At the DFT-PBEsol level, lithium palladium hydride (Li2Pd2H3) (P4/mmm) shows an ω_log of 41.8 meV, a defect-free London length λL of 46 nm, a ξ0 (clean limit) of 553 nm, a relative spread of the superconducting gap Δk across the Fermi surface of 103 % and a product λ⟨ω²⟩ of EPC constant and mean square phonon frequency of 2057 meV².
According to r²SCAN+rVV10, In6CdAs4Se4 (F-43m) has a D_calc of 5.40 g/cm^3, an energy relative to the most stable decomposition products of 39 meV/atom and a crystal binding energy relative to isolated atoms of 3.17 eV/atom.
According to DFT-r2SCAN, a (1 0 0) slab of gallium antimonate (I4_1md) has an E_surf of 1.23 J/m^2.
At the DFT-r2SCAN level, Be2Si8C9 (P-4m2) shows a bulk modulus B of 225 GPa.
According to DFT-r2SCAN, germanium monosulfide (Cmc2_1) has an ion-clamped dielectric constant (r²SCAN) of 6.55. In the lab, GeS (Pnma) shows an electronic permittivity of 14.8 (along c).
At the Boltzmann equation in r²SCAN level, ruthenium silicide (RuSi2) (Cmce) shows a proportion of κL due to wave-like phonon tunnelling at 300 K (Boltzmann equation, r2SCAN) of 2.00 %, a κL anisotropy (max/min) at 300 K from the r²SCAN phonon BTE of 1.14, a minimum over directions of the lattice thermal conductivity κl at 300 K from r2SCAN Boltzmann transport of 18.79 W m-1 K-1, a mean fractional phonon linewidth at T = 300 K from r²SCAN Boltzmann transport calculations of 0.40 % and an isotropic average of the lattice thermal conductivity at 300 K at the r2SCAN level of 19.9 W m-1 K-1.
At the DFT-r2SCAN level, CaAu2Si2 (I4/mmm) shows a formation energy per atom of -0.51 eV/atom.
According to DFT-r2SCAN, scandium boride (ScB3) (P6/mmm) has a magnetic moment of 0.00 Bohr magnetons per atom.
At the DFT-PBEsol level, copper niobium oxide (CuNb3O8) (P-1) shows a magnetic moment of 0.00 Bohr magnetons per atom.
At the r²SCAN+rVV10 level, the (110) surface of Na3AgGeTe4 (P-43n) shows an E_surf of 0.35 J/m^2.
According to DFT-r2SCAN, ordered K0.75Na0.25TaO3 (R3m) has a formation energy per atom of -2.91 eV/atom.
At the DFT-HSE06 level, ZnTa2O6 (Pbcn) shows a V/N of 11.4 Å^3/atom. Measurements on it find a volume of 11.32 Å³/atom (diffraction).